Simulation summary

| crystal | space group | case | functional | remark | result | measured |
|---|---|---|---|---|---|---|
| CsRbSnF₆ | P3m1 | (101̄0)-plane biaxial strain: +2%, cell clamped out of plane | GGA-PBEsol | - | average nearest-neighbour interatomic distance 2.233 angstrom; shortest Sn nearest-neighbour distance 1.992 angstrom; maximum distance from Sn to its first-shell neighbors 1.996 angstrom | - |
| VAlB₄ | Pmmm | - | MACE-MPA-0 (machine-learned potential) | - | G_VRH 150.9 GPa; Hill Young's modulus EH 386.9 GPa | - |
| InGaO₃ | R3̄ | -1.5% axial strain in the [112̄0] direction | PET-OMat-S (machine-learned potential) | - | volume 12 Å3/atom | unstrained InGaO3 (P63/mmc): volume = 11.42 Å³/atom (diffraction) |
| Cr₆RuIrN₂ | P4/mmm | (001)-plane biaxial strain: +1% | MACE-MPA-0 (machine-learned potential) | - | energy relative to the unstrained structure 3.112 meV per atom; mean in-plane stress σ∥ (positive = tensile) 4.457 GPa | - |
| HfZr₃O₈ | C222 | - | r²SCAN | - | me* 0.63 m_0 | - |
| MgZnSSe | P3m1 | - | r²SCAN | - | formation enthalpy -1.2 eV/atom | - |
| MoAs | P63/mmc | - | DFT-LDA | - | electronic DOS in a window of about ±0.2 eV centered on the Fermi energy 0.500 states/eV per atom; average band velocity magnitude at EF 5.350 10⁵ m/s | - |
| GeBi₂Sb₂Se₇ | P3m1 | - | PW91 | doubtful: it includes the strain energy of another functional's geometry | formation enthalpy -0.3 eV/atom | - |
| paraelectric LiNbO₃ | - | at 9 gigapascals | PET-OMAD-S (machine-learned potential) | - | volume 10 Å3/atom | LiNbO3 (R-3c) at ambient pressure: volume = 10.29 Å³/atom (diffraction) |
| Nb₄As₃P | P1 | P1 configuration, 44% heteroatomic pairs | r²SCAN | - | formation enthalpy -0.9 eV/atom | - |
| Sn₂CGe | Cm | - | PET-OMat-S (machine-learned potential) | - | bulk elastic modulus 66 GPa | - |
| Na3AgO | Pm-3m | -1.6% biaxial strain in the (001) plane | DFT-LDA | without LO-TO splitting | maximum zone-center phonon frequency (no LO-TO splitting) 419 1/cm | - |
| Cu3Au-type Ni₃Mn | - | - | revPBE | - | magnetization M 1.3 μB per atom | saturation moment per atom = 1.1 μB (Cu3Au(L1_2) type, ordered, extrapolated to 0 K, highest reported value) |
| Ta2NbCo9 | P-3m1 | at 2.5 GPa | r²SCAN | - | dilatation ΔV/V -0.924 % | - |
| HfGeO₄ | Cmmm | +0.75% axial strain in the [010] direction | MACE-MPA-0 (machine-learned potential) | - | volume 11 Å3/atom | unstrained HfGeO4 (I41/a): volume = 10.34 Å³/atom (diffraction) |
| Cs2AgScF6 | Fm-3m | - | MACE-MPA-0 (machine-learned potential) | - | lowest optical phonon frequency at Γ (imaginary shown as negative) 54.86 1/cm | - |
| Re2SSe3 | - | sheet | GGA-PBE | doubtful | workfunction 4.2 eV | - |
| BaTiPt4 | F-43m | - | GGA-PBEsol | - | volume 19 Å3/atom | - |
| ZB GaAs | - | (001)-plane biaxial strain: +1.5% | MACE-MPA-0 (machine-learned potential) | - | energy relative to the unstrained structure 2.730 meV per atom; mean in-plane stress σ∥ (positive = tensile) 1.205 GPa | - |
| Sr2Ti2Sb2OF2 | I4/mmm | +1.5% biaxial strain in the (001) plane | GGA-PBE | - | electronic DOS in a window of about ±0.2 eV centered on the Fermi energy 0.412 states/eV per atom; energy relative to the unstrained structure 3.798 meV per atom; mean in-plane stress σ∥ (positive = tensile) 2.109 GPa | - |
| rutile RuO₂ | - | (001)-plane biaxial strain: +1.2% | GGA-PBEsol | - | electronic DOS in a window of about ±0.2 eV centered on the Fermi energy 0.609 states/eV per atom; energy relative to the unstrained structure 3.547 meV per atom; mean in-plane stress σ∥ (positive = tensile) 4.767 GPa | - |
| MoTe2 | - | sheet | DFT-LDA | - | hole effective mass mh* harmonically averaged over directions 0.678 m_0 | - |
| OsP₂ | Pnnm | lattice parameters set to OsAs₂ values | GGA-PBE | without LO-TO splitting | maximum zone-center phonon frequency (no LO-TO splitting) 419 1/cm | - |
| cubic perovskite BaGeO₃ | - | at 8 gigapascals | SCAN | doubtful: the gap is so narrow that the bands may be crossed or inverted | calculated VBM–CBM gap 0.1 eV | - |